First-principles data

| compound | space group | case | method | remark | calculated bandgap energy [eV] | measured |
|---|---|---|---|---|---|---|
| CSi2 | P2/m | - | HSE06 hybrid DFT | - | 0.0 | - |
| InGa<sub>2</sub>AlSb<sub>4</sub> | P3m1 | - | PBE0 | - | 1.2 | - |
| Y<sub>2</sub>O<sub>3</sub> | R-3c | - | r2SCAN meta-GGA | - | 5.1 | Y2O3 (Ia-3): band gap 5.6 eV (approximate) |
| Sc2PtPd | P4/mmm | - | HSE06 hybrid DFT | - | 0.0 | - |
| Mo<sub>2</sub>O<sub>3</sub> | R-3c | - | TASK | - | 0.0 | - |
| SeICl | P1 | - | r²SCAN+D3(BJ) | - | 1.1 | - |
| Mg<sub>2</sub>CdHgZn<sub>2</sub>Te<sub>6</sub> | P2 | - | TPSSh | - | 1.0 | - |
| Cu<sub>5</sub>Ag | P-6m2 | - | HSE06 hybrid DFT | - | 0.0 | - |
| TiMo<sub>2</sub>VSi<sub>4</sub> | Pmm2 | - | HSEsol+SOC | - | 0.0 | - |
| Nb<sub>3</sub>C<sub>2</sub> | R-3c | on the lattice of Zr3C2 | HSE06 hybrid DFT | - | 0.0 | - |
| Al<sub>2</sub>BP<sub>3</sub> | I-4m2 | +6.75% shear strain between [001] and [110] | HSE06 hybrid DFT | - | 1.3 | - |
| Pb<sub>2</sub>ZnI<sub>6</sub> | P-31m | on the lattice of Pb2CdI6 | DSH | - | 3.7 | - |
| V<sub>3</sub>Au<sub>2</sub> | I4/mmm | - | HSE12 | - | 0.0 | - |
| YScAl<sub>4</sub> | F-43m | - | HISS | - | 0.0 | - |
| rhombohedral V<sub>2</sub>O<sub>3</sub> | - | -2% biaxial strain in the (11-20) plane | r2SCAN meta-GGA | - | 0.0 | unstrained V2O3 (monoclinic, antiferromagnetic insulator, C2/c): band gap 0.75 eV (single crystal, optical conductivity) |
| Sc<sub>5</sub>AgS<sub>8</sub> | F-43m | - | B1WC | - | 2.4 | - |
| Cu<sub>5</sub>PdSn<sub>2</sub> | I4/mmm | - | mBEEF | - | 0.0 | - |
| KAgHfF<sub>6</sub> | P312 | - | HSE06 hybrid DFT | - | 5.4 | - |
| HgAlTlSnBr<sub>4</sub> | Cm | - | HSEsol | - | 0.8 | - |
| ordered Ge<sub>0.625</sub>Si<sub>0.375</sub> | P-43m | - | HSE03 | - | 0.9 | - |
| Ba<sub>2</sub>CaScSb<sub>2</sub> | P-4m2 | - | HSE06 hybrid DFT | - | 0.0 | - |
| ordered MgSe<sub>0.25</sub>Te<sub>0.75</sub> | R3m | - | DD-r²SCANH+SOC | - | 3.3 | - |
| ordered Cd<sub>0.5</sub>Zn<sub>0.5</sub>Te | Pmm2 | +1% biaxial strain in the (001) plane | GW (G0W0@r²SCAN) | - | 1.9 | - |
| Sr<sub>6</sub>ZrSe<sub>8</sub> | Fm-3m | on the lattice of Ca6ZrSe8 | HSE06 hybrid DFT | - | 2.5 | - |
| Fr<sub>2</sub>MoOI<sub>5</sub> | I4mm | -1.5% uniaxial strain along [110] | HSE06 hybrid DFT | not the ground state | 1.7 | - |
| Al3BSb4 | Pmm2 | - | M05 | - | 1.5 | - |
| BeSe | P4/nmm | - | r2SCAN meta-GGA | - | 3.3 | BeSe (F-43m): band gap 4.0 eV |
| YRu<sub>2</sub>SiP | I4mm | on the lattice of YFe2SiP | HSE06 hybrid DFT | - | 0.0 | - |
| CaAl<sub>3</sub>Zn | I4mm | - | HSE06 hybrid DFT | - | 0.0 | - |
| Ca2PtO4 | Cmmm | - | HSE06 hybrid DFT | - | 3.1 | - |
| clinocervantite (SbO<sub>2</sub>) | - | - | DD-r²SCANH | - | 4.3 | SbO2 (Pna21): band gap 3.26 eV (powder, UV-vis absorption at room temperature) |
| Pd<sub>2</sub>Tl<sub>3</sub> | P-3m1 | -2.4% biaxial strain in the (10-10) plane, other dimensions held | HSE06 hybrid DFT | - | 0.0 | - |